First-principles data

Crystal & Space group & System & Functional & Remark & ω$_{max}$(Γ) [1/cm] & experimental value \\
\hline
ScTaO$_{4}$ & C2/c & on the lattice of YTaO4 & PBEsol & without LO-TO splitting & 739 & - \\
WMo3S5Se3 & Pm & - & PET-OMat-S+D3(BJ) (machine-learned potential) & without LO-TO splitting & 445 & - \\
Ge$_{7}$SSe$_{3}$Te$_{3}$ & Cm & - & PET-OMat-S (machine-learned potential) & without LO-TO splitting & 240 & - \\
MnFePt$_{3}$Ni$_{3}$ & P$\bar{4}$m2 & - & MACE-MPA-0 (machine-learned potential) & without LO-TO splitting & 242 & - \\
Ti$_{2}$Si$_{3}$C$_{5}$ & P3m1 & at 20 GPa & PBEsol & without LO-TO splitting & 938 & - \\
Zn$_{4}$SnSiO$_{8}$ & I$\bar{4}$ & -1.5% biaxial strain in the (110) plane, other dimensions held & PBEsol & without LO-TO splitting & 870 & - \\
InGaN2 & P3m1 & -4.5% uniaxial strain along [1-100] & LDA & without LO-TO splitting & 675 & - \\
TaAs & I4$_{1}$md & - & r2SCAN & without LO-TO splitting & 258 & highest zone-centre phonon 260.9 cm⁻¹ (non-centrosymmetric body-centred tetragonal, single crystal, 300 K, polarized Raman scattering) \\
RuTeSe & Pmn2$_{1}$ & - & MACE-MPA-0 (machine-learned potential) & without LO-TO splitting & 240 & - \\
Cu$_{2}$InGaO$_{4}$ & P$\bar{3}$m1 & +2.4% biaxial strain in the (10-10) plane & PBE+D3(BJ) & without LO-TO splitting & 657 & - \\
HfTiS4 & P21/m & - & MACE-MPA-0 (machine-learned potential) & without LO-TO splitting & 322 & - \\
PbTiO$_{3}$ & R3m & - & PET-OMat-S (machine-learned potential) & without LO-TO splitting & 568 & PbTiO3 (tetragonal, P4mm): highest zone-centre phonon 794 cm⁻¹ (single crystal, A1(LO3) mode, Raman) \\